First-principles data

orthorhombic In3SbP3As (Amm2, No. 38), at the lattice parameters of In3GaP3As by DFT (r2SCAN) => avg. NN distance rNN 2.540 Å, average nearest-neighbor distance at the 4-coordinate Sb site 2.658 Å
tetragonal NiPt2Rh (P4/mmm, No. 123) by PBEsol+DMFT => largest lasting magnetic moment of any d shell in the paramagnetic regime 0.439 Bohr magnetons, maximum instantaneous local moment of a d shell 1.269 Bohr magnetons, m*/m_band 1.645
trigonal Ga2AlN3 (P3m1, No. 156), +1.5% [0001] uniaxial strain by DFT-PBEsol => cell volume per atom 11 Å³ per atom
trigonal InGa5As5Sb (P3m1, No. 156) by PET-OMat-S (machine-learned potential) (remark: without LO-TO splitting) => highest optical phonon frequency at Γ 248 cm^-1
hexagonal CsNdS2 (P63/mmc, No. 194), 2 GPa by DFT-PBEsol => lattice parameter a 4.096 Å, cell parameter along the c axis 15.59 Å, calculated density 5.006 g/cm³, avg. NN distance rNN 2.934 Å, minimum first-shell coordination distance d_min of S 2.781 Å, longest S–X distance (X = first-shell neighbor) 2.781 Å; vs expt.: CsNdS2 (P63/mmc) at ambient pressure: a = 4.205 Å
BaSi2 (P6/mmm), -0.5% uniaxial strain along [11-20] by DFT (LDA) => density of states N(E) averaged over approximately EF ± 0.2 eV 0.561 states/eV per atom, mean Fermi velocity ⟨vF⟩ 5.484 10⁵ m/s, strain energy per atom 0.016 meV/atom, applied uniaxial stress (σ > 0 for tension) -0.107 GPa
monoclinic CaAsPN4 (Cc, No. 9) by DFT (r2SCAN) => static relative permittivity 12
rhombohedral RuPt2Al4 (R-3m, No. 166), +1% [0001] uniaxial strain by r²SCAN+SOC => density of states N(E) averaged over approximately EF ± 0.2 eV 0.255 states/eV per atom
tetragonal Mg3BN3 (P4/mmm, No. 123), ε_biax = -1.6% in the (001) plane by hybrid DFT (HSE06) => calculated band gap 1.5 eV
uzonite (As4S5) by r²SCAN+D3(BJ) => minimum first-shell coordination distance d_min of As 2.245 Å, longest As–X distance (X = first-shell neighbor) 2.539 Å
orthorhombic AgAl (Cmcm, No. 63) by HISS+SOC => density of states N(E) averaged over approximately EF ± 0.2 eV 0.208 states/eV per atom
cubic Ba2ScVO6 (Fm-3m, No. 225) by PET-OMAD-S (machine-learned potential) => softest optical mode frequency at q = 0 (negative if unstable) 111.8 cm^-1, lattice thermal conductivity (κxx + κyy + κzz)/3 at 300 K 3.823 W/m-K, mean phonon thermal conductivity κph at 300 K, excluding phonon-isotope scattering 3.828 W/m-K
α-AlF3 (R-3c, No. 167) by DFT-PBEsol => static relative permittivity 5; vs expt.: static permittivity 6
orthorhombic Sr4NiPtCu2P4 (Imm2, No. 44), +2% biaxial strain in (001), no Poisson relaxation by DFT (r2SCAN) (remark: without LO-TO splitting) => highest optical phonon frequency at Γ 309 cm^-1
tetragonal Cd4STe3 (I-42m, No. 121) by DFT (r2SCAN) => heat of formation -0.6 eV/atom
cubic Mg6TiO8 (Fm-3m, No. 225), -1.5% [001] uniaxial strain by DFT-PBEsol => calculated band gap 3.6 eV